Computed values

According to DD-r²SCANH+SOC, MoWS6 (space group P4cc) has a theoretical band gap of 1.75 eV.
At the HSE06 level, orthorhombic CoMnNiPt (space group Pmmm, #47) (+1.5% biaxial strain in the (001) plane) shows a theoretical band gap of 0.00 eV.
At the HSE06 level, orthorhombic CoLaY (space group Immm, #71) (at 6 GPa) shows a theoretical band gap of 0.00 eV.
At the WC level, trigonal Li₄SSe₃ (space group P3m1, #156) (+5.4% shear strain between [0001] and [11-20]) shows a theoretical band gap of 0.36 eV.
At the HSE06 level, orthorhombic Ba₂GeO₄ (space group Ama2, #40) shows a theoretical band gap of 5.28 eV.
According to PBEsol, monoclinic CuNbO₃ (space group C2/m, #12) (+1.5% biaxial strain in the (100) plane) has a theoretical band gap of 1.08 eV. In the lab, unstrained CuNbO3 (C2/m) shows a band gap of 2.0 eV (approximate value).
At the HISS level, tetragonal Ag₄Se₃ (space group I4₁/amd, #141) shows a theoretical band gap of 0.00 eV.
According to LDA, hexagonal BN (space group P6̄m2, #187) (-3% uniaxial strain along [1-100]) has a theoretical band gap of 4.18 eV. In the lab, unstrained BN (P-6m2) shows an optical gap of 6.04 eV (deep-UV cryogenic micro-photoluminescence of the exciton).
According to HSE06, hexagonal BMg₃N₃ (space group P6₃/mmc, #194) (+3% uniaxial strain along [1-100], other dimensions held) has a theoretical band gap of 2.30 eV.
At the r²SCAN level, monoclinic Ge₃S₃SeSn₃Te₂ (space group Cm, #8) shows a theoretical band gap of 0.51 eV.
At the DD-PBE0 level, monoclinic CsO₂Sb (space group C2/c, #15) shows a theoretical band gap of 4.29 eV.
According to HSE06, orthorhombic GeLuNO₂ (space group Imma, #74) (on the lattice of LaGeNO2) has a theoretical band gap of 2.01 eV.
At the LDA level, LiAgCu (space group Imm2) shows a theoretical band gap of 0.00 eV.
According to PBEsol+D3(BJ), tetragonal Cd₄MgTe₅ (space group I4̄, #82) has a theoretical band gap of 0.91 eV.
At the GW (G0W0@r²SCAN) level, Cs2RbAlF6 (space group Fm-3m) shows a theoretical band gap of 10.56 eV.
According to PBE0, CdZn3Te4 (space group R3m) has a theoretical band gap of 2.57 eV.
At the HSE06 level, Sn3Pb2S2Se3 (space group Imm2) shows a theoretical band gap of 0.17 eV.
At the HSE06 level, cubic InO₆RuSr₂ (space group Fm3̄m, #225) (on the lattice of Sr2RuAlO6) shows a theoretical band gap of 2.26 eV.
According to HSE06, tetragonal AgAlHg₂S₄ (space group I4̄2m, #121) has a theoretical band gap of 1.58 eV.
At the LAK level, monoclinic Ba₂CaNbO₆ (space group C2/m, #12) (-3% uniaxial strain along [100]) shows a theoretical band gap of 0.00 eV.
At the HSE06 level, orthorhombic O₃PbTi (space group Pnma, #62) (on the lattice of CaTiO3) shows a theoretical band gap of 2.49 eV.
At the HSE06 level, orthorhombic Cs₄Li₂Na₂Se₃Te (space group Fmm2, #42) (at 6 GPa) shows a theoretical band gap of 3.00 eV.
According to PBEsol+SOC, tetragonal AlTi (space group P4/mmm, #123) (on the lattice of MnAl) has a theoretical band gap of 0.00 eV. In experiments on unstrained AlTi (phase not stated), the band gap is 0 eV (metallic, no gap).
At the PBEsol level, orthorhombic CaCo₄Ge₄Sr (space group Cmmm, #65) shows a theoretical band gap of 0.00 eV.